We ran r2SCAN meta-GGA on Bi2SbZr6 (space group P-62m) and found that its bulk modulus K is 108 GPa.
We ran r2SCAN meta-GGA on Ba2FN (space group P-3m1) and found that its bulk modulus K is 51 GPa.
We ran r2SCAN meta-GGA on HHoO12P4 (space group P21/c) and found that its bulk modulus K is 39 GPa.
When geikielite (MgO3Ti) (space group R-3) is calculated with r2SCAN meta-GGA, the bulk modulus K is 179 GPa. As measured, it has a bulk modulus of 161 GPa (single crystal, high-pressure single-crystal X-ray diffraction).
When Ag6Au2Sb (space group Immm) is calculated with r2SCAN meta-GGA, the bulk modulus K is 102 GPa.
We ran r2SCAN+rVV10 on PdRb2Se2 (space group Immm) and found that its bulk modulus K is 33 GPa.
When MgNiPtSc (space group F-43m) is calculated with r2SCAN meta-GGA, the bulk modulus K is 125 GPa.
When La3P2Pt4 (space group C2/m) is calculated with r2SCAN meta-GGA, the bulk modulus K is 121 GPa.
We ran r2SCAN meta-GGA on Ca3CrN3 (space group Cmcm) and found that its bulk modulus K is 94 GPa.
When MgPdScSn (space group F-43m) is calculated with r2SCAN meta-GGA, the bulk modulus K is 85 GPa.
When CoHf5Ru4 (space group P4/mmm) is calculated with r2SCAN meta-GGA, the bulk modulus K is 194 GPa.
We ran r2SCAN meta-GGA on Al3CoSi2Y3 (space group P-62m) and found that its bulk modulus K is 101 GPa.
When NbSc5 (space group Cmmm) is calculated with r2SCAN meta-GGA, the bulk modulus K is 64 GPa.
When AlBiS (space group C2/m) is calculated with r2SCAN+rVV10, the bulk modulus K is 22 GPa.
When ThCr2Si2-type Co2P2Sm is calculated with r2SCAN meta-GGA, the bulk modulus K is 142 GPa.
We ran r2SCAN meta-GGA on Ca4ZrTa3N8 (space group R-3m) and found that its bulk modulus K is 204 GPa.
When CaMgSr2 (space group P4mm) is calculated with r2SCAN meta-GGA, the bulk modulus K is 17 GPa.
When N11Si6Y3 (space group P4bm) is calculated with r2SCAN meta-GGA, the bulk modulus K is 153 GPa.
We ran r2SCAN meta-GGA on LaBiO4 (space group P21/c) and found that its bulk modulus K is 125 GPa.
When AgCrF2O2 (space group P21/m) is calculated with r2SCAN+U, the bulk modulus K is 75 GPa.
We ran r2SCAN meta-GGA on B2H2In2K2O18P4 (space group P-1) and found that its bulk modulus K is 60 GPa.
When AgAlZn14 (space group Amm2) is calculated with r2SCAN meta-GGA, the bulk modulus K is 70 GPa.
When La2Rh4Ge3As (space group P-4m2) is calculated with r2SCAN meta-GGA, the bulk modulus K is 140 GPa.
When TiNb3N4 (space group Pm-3m) is calculated with r2SCAN meta-GGA, the bulk modulus K is 319 GPa.
We ran r2SCAN meta-GGA on BeN4P2 (space group R-3) and found that its bulk modulus K is 238 GPa.
When Ru3Ta2Y (space group P4/mmm) is calculated with r2SCAN meta-GGA, the bulk modulus K is 186 GPa.
We ran r2SCAN meta-GGA on RuPtP (space group F-43m) and found that its bulk modulus K is 255 GPa.
We ran r2SCAN meta-GGA on La6Ru2RhAu (space group R3) and found that its bulk modulus K is 37 GPa.
When Se3SnSr2 (space group Immm) is calculated with r2SCAN+rVV10, the bulk modulus K is 49 GPa.
We ran r2SCAN meta-GGA on LaY5Ag6 (space group Cmmm) and found that its bulk modulus K is 69 GPa.
We ran r2SCAN meta-GGA on BePd2 (space group I4/mmm) and found that its bulk modulus K is 183 GPa.
When AgAlS2 (space group Pna21) is calculated with r2SCAN meta-GGA, the bulk modulus K is 69 GPa.